First-principles data

TaLiOF4 in P4/n, no. 85
functional: r²SCAN+rVV10
magnetic moment: 0.00 Bohr magnetons per atom

tetragonal tungsten bronze W5K3O15
functional: r2SCAN
remark: the magnetic order is undecided
magnetic moment: 0.02 Bohr magnetons per atom

AcCuS2 in P4/nmm
functional: r2SCAN
magnetic moment: 0.00 Bohr magnetons per atom

Ga10Co10Zr10H9 in P-4, no. 81
functional: r2SCAN
magnetic moment: 0.00 Bohr magnetons per atom

Ni5Ra5F29 in P1, no. 1
functional: r²SCAN+U
remark: the magnetic order is undecided
magnetic moment: 0.03 Bohr magnetons per atom

LiNiO2 in P21/c
functional: r²SCAN+rVV10
remark: the magnetic order is undecided
magnetic moment: 0.25 Bohr magnetons per atom

RbNaHgCl4 in P21
functional: r²SCAN+rVV10
magnetic moment: 0.00 Bohr magnetons per atom

Al6Pt7Lu4 in Im-3m, no. 229
functional: PBE
magnetic moment: 0.00 Bohr magnetons per atom

InCuF6 in P4_2nm, no. 102
functional: HSE06
magnetic moment: 0.00 Bohr magnetons per atom

CsLiCdTe2 in I-4m2
functional: r²SCAN+rVV10
magnetic moment: 0.00 Bohr magnetons per atom

ThP2 in P4/nmm, no. 129
functional: r2SCAN
magnetic moment: 0.00 Bohr magnetons per atom

GaCoLu in Pnma, no. 62
functional: r2SCAN
magnetic moment: 0.00 Bohr magnetons per atom

Li2MgZnP2 in P-4m2
functional: r²SCANh
magnetic moment: 0.00 Bohr magnetons per atom

FeAsSe in P212121
functional: r2SCAN
magnetic moment: 0.00 Bohr magnetons per atom

calcium iridate in Cmcm, no. 63
functional: r2SCAN
remark: the magnetic order is undecided
magnetic moment: 0.00 Bohr magnetons per atom
expt.: saturation moment per atom = 0.008 μB (polycrystal, 5 K, SQUID magnetometry)

V2O3F3 in Pm, no. 6
functional: r²SCAN+U+rVV10
magnetic moment: 0.00 Bohr magnetons per atom